Formula & Space group & System & Method & Theoretical VBM–CBM gap [eV] & observed \\
\hline
zircon-type ZrSiO4 & - & - & HSE06@PBE & 6.74 & band gap 6.5 eV (body-centred tetragonal, approximate experimental value) \\
antimony & P4/mmm & - & SCAN & 0.00 & Sb (amorphous): band gap 0.1 eV \\
InBN2 & P-6m2 & - & HSE06 & 0.48 & - \\
sudovikovite (platinum diselenide) & - & - & SCAN & 0.00 & PtSe2 (1T, P-3m1): band gap 0.62 eV (film, bilayer, scanning tunneling spectroscopy) \\
IrCoNi2Si8 & P4mm & - & PW91 & 0.00 & - \\
Hf2SnSiO8 & I-4m2 & - & PBE0 & 6.19 & - \\
Sb2Se2Te & R-3m & +1% (0001) biaxial strain & GW (G0W0 from PBE) & 0.29 & - \\
cadmium thioaluminate & I-4 & P = 4 GPa & PBEsol & 3.03 & CdAl2S4 (tetragonal, I-4) at ambient pressure: band gap 4.2 eV (approximate) \\
thallium(I) bromide & - & free-standing 2D crystal, isotropic in-plane strain of +1.6% & HSE06@PBE & 3.87 & - \\
AlBN2 & P3m1 & - & PBEsol & 4.04 & - \\
MgAgAs-type ScAuSn & - & - & r2SCAN & 0.23 & - \\
LiBiSe2 & P4mm & - & PBE+D3 & 0.30 & - \\
seifertite (SiO2) & Pbcn & - & HSEsol & 7.66 & SiO2 (phase not stated): band gap 9.0 eV (indirect) \\
PbY2ZrO6 & R32 & - & PBEsol & 1.93 & - \\
ZrNb5CN5 & P3m1 & - & PBEsol & 0.00 & - \\
Ca3SiO & Imma & - & r2SCAN & 0.29 & band gap 0.87 eV (powder, diffuse reflectance) \\
Ga4TeSe2S & Cm & -1.2% (001) biaxial strain & HSE06@PBE & 0.85 & - \\
Co3Ni5Si8 & Pm & ε_[001] = -1%, uniaxial & LAK & 0.00 & - \\
ordered Ga0.5Al0.5As & Cm & ε_[100] = -1.5%, uniaxial & revPBE+D3(BJ) & 1.25 & - \\
14H-silicon carbide & - & - & r2SCAN & 2.18 & SiC (α, P63mc): band gap 3.03 eV \\
SrHfSb2Se2 & P4mm & lattice fixed to that of SrHfSb2Te2 & HSEsol & 0.00 & - \\
cubic PZO & - & - & LDA & 2.37 & - \\
alpha-Sr3P2O8 & R-3m & ε_[11-20] = -1%, uniaxial & PBE0@PBE & 8.26 & - \\
Sn2GeSTe2 & P3m1 & - & PBEsol & 0.17 & - \\